Calculated properties

Experimentally, ScCo2Sn (Fm-3m) has an ordered moment of 0.55 μB (for Co, magnetization at 5 K) and a saturation moment per atom of 0.255 μB (at 4.2 or 5 K). With DFT (r2SCAN), we obtain for L21 ScCo₂Sn a largest atomic moment of 1.31 μB, a magnetisation of 0.00 T, a size of the spin polarisation at Fermi level of 0.0 % and a lead of parallel spins over the best other order of -57 meV per magnetic atom.
Calculations on AgFe₂GaTe₄ in #121 with r2SCAN+rVV10 yield a largest atomic moment of 3.27 μB and a magnetisation of 0.00 T.
Calculations on ordered Fe₃Sn₀.₅Ge₀.₅ in #123 with DFT (r2SCAN) yield a largest atomic moment of 2.78 μB, a magnetisation of 1.75 T, a size of the spin polarisation at Fermi level of 0.0 % and a lead of parallel spins over the best other order of 75 meV per magnetic atom.
Calculations on NaCaFeF₆ in #143 with DFT (r2SCAN) yield a largest atomic moment of 4.03 μB, a magnetisation of 0.00 T and a lead of parallel spins over the best other order of -1 meV per magnetic atom.
With r2SCAN+U, we obtain for Li₃CoF₅ in #143 (remark: the magnetic order is undecided) a largest atomic moment of 2.64 μB, a magnetisation of 0.14 T and a lead of parallel spins over the best other order of -11 meV per magnetic atom.
Calculations on ZnFe₂GeO₆ in #146 with r2SCAN+U yield a largest atomic moment of 3.94 μB, a magnetisation of 0.00 T and a lead of parallel spins over the best other order of -149 meV per magnetic atom.
In experiments on Ni2InSbO6 (R3), the ordered moment is 1.89 μB (for Ni, at 1.7 K, by neutron diffraction, on a powder). With r2SCAN+U, we obtain for Ni₂InSbO₆ in #146 a largest atomic moment of 1.69 μB, a magnetisation of 0.00 T and a lead of parallel spins over the best other order of -21 meV per magnetic atom.
Calculations on Li2UF6 in P31m with r2SCAN+U yield a largest atomic moment of 1.68 μB, a magnetisation of 0.00 T and a lead of parallel spins over the best other order of -1 meV per magnetic atom.
With DFT (r2SCAN), we obtain for Nb₆AlSn in #200 (remark: the magnetic order is undecided) a largest atomic moment of 0.11 μB, a magnetisation of 0.11 T, a size of the spin polarisation at Fermi level of 6 % and a lead of parallel spins over the best other order of 0.7 meV per magnetic atom.
With r2SCAN+rVV10, we obtain for CuBeF₄ in #62 (remark: the magnetic order is undecided) a largest atomic moment of 0.79 μB, a magnetisation of 0.00 T and a lead of parallel spins over the best other order of 0.0 meV per magnetic atom.
With r2SCAN+rVV10, we obtain for La₃Sn₂Ge₃ in #63 (remark: the magnetic order is undecided) a largest atomic moment of 0.18 μB, a magnetisation of 0.03 T, a size of the spin polarisation at Fermi level of 7 % and a lead of parallel spins over the best other order of 0.0 meV per magnetic atom.
With DFT (r2SCAN), we obtain for Ti2RhH2 in I4/mmm (remark: the magnetic order is undecided) a largest atomic moment of 0.16 μB, a magnetisation of 0.15 T, a size of the spin polarisation at Fermi level of 24 % and a lead of parallel spins over the best other order of 3.3 meV per magnetic atom.
Calculations on Li₄MnOF₄ in #129 with r2SCAN+U yield a largest atomic moment of 4.11 μB, a magnetisation of 0.00 T and a lead of parallel spins over the best other order of -80 meV per magnetic atom.
Calculations on Ti5TaGeSb in Pmm2 with DFT (r2SCAN) yield a largest atomic moment of 0.65 μB, a magnetisation of 0.37 T, a size of the spin polarisation at Fermi level of 28 % and a lead of parallel spins over the best other order of 10.4 meV per magnetic atom.
With DFT (r2SCAN), we obtain for V₂CS in #194 (remark: the magnetic order is undecided) a largest atomic moment of 0.40 μB, a magnetisation of 0.00 T, a size of the spin polarisation at Fermi level of 0.0 % and a lead of parallel spins over the best other order of -1 meV per magnetic atom.
Measurements on Fe2MnSi (L2_1, Fm-3m) find a saturation moment per atom of 0.583 μB. Calculations on Fe₂MnSi in #123 with DFT (r2SCAN) yield a largest atomic moment of 2.70 μB, a magnetisation of 1.81 T, a size of the spin polarisation at Fermi level of 25 % and a lead of parallel spins over the best other order of 58 meV per magnetic atom.
Calculations on ScCoSi in Pnma with DFT (r2SCAN) yield a largest atomic moment of 0.59 μB, a magnetisation of 0.00 T, a size of the spin polarisation at Fermi level of 0.0 % and a lead of parallel spins over the best other order of -6 meV per magnetic atom.
With r2SCAN+rVV10, we obtain for Cr2SeCl2 in P-3m1 a largest atomic moment of 3.51 μB, a magnetisation of 0.00 T, a size of the spin polarisation at Fermi level of 0.0 % and a lead of parallel spins over the best other order of -6 meV per magnetic atom.
Calculations on FeNb₃N₃ in #51 with DFT (r2SCAN) yield a largest atomic moment of 3.30 μB, a magnetisation of 0.00 T, a size of the spin polarisation at Fermi level of 0.0 % and a lead of parallel spins over the best other order of -97 meV per magnetic atom.
With DFT (r2SCAN), we obtain for Ba2Mn2CuAs3 in P63/mmc a largest atomic moment of 4.09 μB, a magnetisation of 0.00 T and a lead of parallel spins over the best other order of -262 meV per magnetic atom.
As measured, CoH (Fm-3m) has an ordered moment of 1.3 μB (powder, for Co). With DFT (r2SCAN), we obtain for rock-salt cobalt monohydride a largest atomic moment of 1.55 μB, a magnetisation of 0.00 T and a lead of parallel spins over the best other order of -38 meV per magnetic atom.
With DFT (r2SCAN), we obtain for PrCdCo₂O₆ in #155 (remark: 4f moments left out; the magnetic order is undecided) a largest atomic moment of 1.59 μB, a magnetisation of 0.39 T, a size of the spin polarisation at Fermi level of 57 % and a lead of parallel spins over the best other order of 5 meV per magnetic atom.
Calculations on Fe₂OF₃ in #38 with r2SCAN+U yield a largest atomic moment of 3.93 μB, a magnetisation of 0.17 T and a lead of parallel spins over the best other order of -109 meV per magnetic atom.
With DFT (r2SCAN), we obtain for LiSc₂In in #225 (remark: the magnetic order is undecided) a largest atomic moment of 0.22 μB, a magnetisation of 0.10 T, a size of the spin polarisation at Fermi level of 20 % and a lead of parallel spins over the best other order of 3 meV per magnetic atom.
With DFT (r2SCAN), we obtain for BaNiSb in #187 (remark: the magnetic order is undecided) a largest atomic moment of 0.16 μB, a magnetisation of 0.03 T, a size of the spin polarisation at Fermi level of 42 % and a lead of parallel spins over the best other order of 1 meV per magnetic atom.
Calculations on NbP2O7 in P-1 with DFT (r2SCAN) (remark: the magnetic order is undecided) yield a largest atomic moment of 0.38 μB, a magnetisation of 0.07 T and a lead of parallel spins over the best other order of 0.0 meV per magnetic atom.
With DFT (r2SCAN), we obtain for La₃Ga in #221 (remark: the magnetic order is undecided) a largest atomic moment of 0.09 μB, a magnetisation of 0.04 T, a size of the spin polarisation at Fermi level of 13 % and a lead of parallel spins over the best other order of 1 meV per magnetic atom.
Calculations on NbWO₂Cl₆ in #44 with r2SCAN+rVV10 (remark: the magnetic order is undecided) yield a largest atomic moment of 0.37 μB, a magnetisation of 0.05 T and a lead of parallel spins over the best other order of 1 meV per magnetic atom.
With DFT (r2SCAN), we obtain for TiFe6Si in P4/mmm a largest atomic moment of 2.76 μB, a magnetisation of 1.57 T, a size of the spin polarisation at Fermi level of 47 % and a lead of parallel spins over the best other order of 135.4 meV per magnetic atom.
With r2SCAN+rVV10, we obtain for TiNb₂Cd in #35 (remark: the magnetic order is undecided) a largest atomic moment of 0.59 μB, a magnetisation of 0.00 T, a size of the spin polarisation at Fermi level of 0.0 % and a lead of parallel spins over the best other order of -3.1 meV per magnetic atom.
Experimentally, NiMnO3 (R-3) has an ordered moment of 2.2 μB (for Mn, neutron diffraction) and a saturation magnetisation of 0.126 T (ilmenite, 298 K). Calculations on ilmenite-type NiMnO₃ with r2SCAN+rVV10 yield a largest atomic moment of 2.41 μB, a magnetisation of 0.25 T and a lead of parallel spins over the best other order of -120 meV per magnetic atom.
With r2SCAN+rVV10, we obtain for La₂ThBe₃Si₃ in #109 a largest atomic moment of 0.10 μB, a magnetisation of 0.05 T and a size of the spin polarisation at Fermi level of 7 %.